[DFT (r2SCAN)] Ho2OsGa6 (space group Fm-3m, #225): ρ = 9.50 g cm⁻³, decomposition energy ΔE_d (compound minus competing phases) = 68 meV per atom, electronic DOS g(E_F) = 0.51 per eV per atom
[r2SCAN+D3] KAgLa2S4 (space group Cmcm, #63): ρ = 4.33 g cm⁻³
[DFT (r2SCAN)] ReCoOs2Ir4 (space group P4/nmm, #129): atomic volume = 13.8 Å³ per atom
[r2SCAN+rVV10] CsAuTe (space group Pmma, #51): ρ = 6.51 g cm⁻³, decomposition energy ΔE_d (compound minus competing phases) = -56 meV per atom, cohesive energy = 3.16 eV atom⁻¹
[DD-r2SCANH with spin-orbit coupling] PbCrO4 (space group P21/c): difference between the lowest direct and fundamental band gaps (E_dir − E_g) in DD-r2SCANH = 0.08 eV
[DFT (r2SCAN)] ordered Rb1.5Li0.5S (space group P21/m, #11): theoretical minimum vertical gap between the valence and conduction bands = 2.53 eV
[r2SCANh] LaLu3O6 (space group R3, #146): theoretical minimum vertical gap between the valence and conduction bands = 5.55 eV, ρ = 8.79 g cm⁻³, decomposition energy ΔE_d (compound minus competing phases) = 52 meV per atom
[r2SCAN+rVV10] Ag2Fe2Cr3O13 (space group C2, #5): formation energy from the elements = -1.49 eV atom⁻¹
[DFT (r2SCAN)] Sr2Ni2O3F2 (space group Fmmm, #69): ρ = 5.27 g cm⁻³, decomposition energy ΔE_d (compound minus competing phases) = 329 meV per atom, cohesive energy = 4.85 eV atom⁻¹
[r2SCAN+rVV10] rock salt SnS (space group Fm-3m, #225): atomic volume = 24.1 Å³ per atom; vs measured: volume 24.39 Å³/atom (diffraction)
[DFT (r2SCAN)] NaPt4As2 (space group P42/mnm): atomic volume = 17.3 Å³ per atom
[DFT (r2SCAN)] LaCo3B2 (space group Cmcm, #63): bulk modulus B = 134 GPa
[r2SCAN+rVV10] LiZn2AlTe4 (space group I-42m): theoretical minimum vertical gap between the valence and conduction bands = 2.17 eV
[DFT (r2SCAN)] KCu2O3 (space group I41/amd, #141): atomic volume = 13.7 Å³ per atom
[r2SCAN+U fit to orders] CrSbO4 (space group I41md, #109), transition: Néel: Curie-Weiss temperature from energy mapping = -43 K
[DFT (r2SCAN)] LaMgPtIn3 (space group Cmcm): ρ = 8.14 g cm⁻³, decomposition energy ΔE_d (compound minus competing phases) = 31 meV per atom, cohesive energy = 3.76 eV atom⁻¹, electronic DOS g(E_F) = 0.32 per eV per atom
[DFT (r2SCAN)] TaMn2 (space group P63/mmc), no spin: ρ = 12.54 g cm⁻³, cohesive energy = 4.74 eV atom⁻¹, electronic DOS g(E_F) = 1.56 per eV per atom
[a learned potential, which relaxed it where DFT didn't] Rb2OsTaO6 (space group P63mc, #186): equilibrium volume predicted by a machine-learned interatomic potential = 14.29 Å³ per atom, ML-potential formation energy at its own relaxed geometry = -2.053 eV atom⁻¹, energy above the hull after geometry optimization with a machine-learning force field alone = 39 meV per atom
[DFT (r2SCAN)] Cs2PdAs2 (space group Cmcm, #63): ρ = 5.04 g cm⁻³, decomposition energy ΔE_d (compound minus competing phases) = -81 meV per atom, cohesive energy = 2.89 eV atom⁻¹
[DFT (r2SCAN)] CsAuF4 (space group I4/mcm, #140): formation energy from the elements = -1.95 eV atom⁻¹
[r2SCAN+U] FeO2 (space group R-3): site magnetic moment (max.) = 3.82 μ_B, magnetization = 0.00 T, lowest energy among non-FM spin configurations, referenced to FM = -105 meV per magnetic atom
[DFT (r2SCAN)] PdAu2Ga6 (space group P-3m1, #164): magnetic moment = 0.00 Bohr magnetons per atom
[r2SCAN+rVV10] SrBi2O6 (space group P-31m): atomic volume = 15.8 Å³ per atom; vs measured: volume 15.77 Å³/atom (diffraction)
[hybrid DFT (HSE06)] NaAuSc2O4 (space group P-3m1, #164): theoretical minimum vertical gap between the valence and conduction bands = 3.17 eV
[DFT (r2SCAN)] Ni2BeGe (space group Fm-3m, #225): ρ = 7.88 g cm⁻³, decomposition energy ΔE_d (compound minus competing phases) = 82 meV per atom, cohesive energy = 4.53 eV atom⁻¹, electronic DOS g(E_F) = 0.42 per eV per atom
[r2SCAN+U+rVV10] K2NiPdCl6 (space group Fm-3m, #225): site magnetic moment (max.) = 1.50 μ_B, magnetization = 0.00 T
[DFT (r2SCAN)] PbFe4S7 (space group P1, #1): formation energy from the elements = -0.49 eV atom⁻¹
[r2SCAN+rVV10] Tl2AuAsSe4 (space group I-42m, #121): ρ = 7.81 g cm⁻³, cohesive energy = 2.96 eV atom⁻¹
[DFT (r2SCAN)] CaNi3Cu2 (space group P6/mmm, #191): ρ = 6.90 g cm⁻³, decomposition energy ΔE_d (compound minus competing phases) = 11 meV per atom, cohesive energy = 4.06 eV atom⁻¹, electronic DOS g(E_F) = 0.71 per eV per atom
[DFT (r2SCAN)] Lu4Cu3AuO12 (space group Pm, #6): magnetic moment = 0.00 Bohr magnetons per atom
[DFT (r2SCAN)] NaLaCo4P4 (space group P4/mmm): theoretical energy band gap = 0.00 eV
[r2SCAN+U+rVV10] Mg(OH)2 (space group Cmc21, #36): formation energy from the elements = -1.89 eV atom⁻¹; vs measured: Mg(OH)2 (P-3m1): formation enthalpy -924.2 kJ/mol (298 K, crystalline)